Simulation summary

[mBJ] cubic AlCoMn₂ (space group F4̄3m): net magnetic moment μ = 2.0 μB per atom; vs lab value: saturation moment per atom = 0.5 μB (polycrystal, 5 K, SQUID magnetometry)
[rev-vdW-DF2] Y2B (space group R-3m): atomic volume = 25 A^3/atom
[PET-OMAD-S (machine-learned potential)] B8 BeSe: atomic volume = 14 A^3/atom
[DFT (PBEsol)] YScCu2O2Te2 (space group P4mm) (remark: doubtful): mean electronic dielectric constant ε∞ = 10.81, zero-frequency electronic refractive index (directional average) = 3.288
[DFT (r2SCAN)] VMo3 (space group Fm-3m), on the lattice of NbMo3: avg. NN distance rNN = 2.757 Å, average of the 8 shortest interatomic distances from the V site = 2.757 Å
[EV93] Zn8S3SeTe4 (space group P3m1): reciprocal of the direction-averaged inverse hole effective mass = 0.321 m₀
[DFT (r2SCAN)] trigonal Al₅GaN₆ (space group P31m): elastic stiffness constant C13 = 102.8 GPa, elastic stiffness constant C33 = 399.3 GPa, elastic stiffness constant C44 = 117.7 GPa, polycrystalline Poisson's ratio ν (Hill average) = 0.243, empirically predicted hardness HV = 19.65 GPa, longitudinal sound velocity vl (polycrystalline) = 10.07 km/s
[DFT-LDA] trigonal Ba₂CaS₃ (space group P3̄m1): atomic volume = 28 A^3/atom